* HgZn₅Te₆(010) (Cm, monoclinic), 19.5 Å thick film: r2SCAN E_surf 0.31 J m-2
* alumina(112̄0) (R3̄, rhombohedral), 9.6 Å thick film: HSE06@PBE calculated direct gap Eg,dir 5.459 eV; vs lab value: bulk Al2O3 (R-3c): band gap = 9.0 eV
* indium, (100)-oriented film, film thickness ~8 Å: PBEsol vacuum work function 3.94 eV
* ordered Zr₀.₅Ti₀.₅Te₂ (P2/m, monoclinic), atomically thin sheet, 1-layer slab: LDA (remark: doubtful: it includes the strain energy of another functional's geometry) formation energy -0.70 eV/atom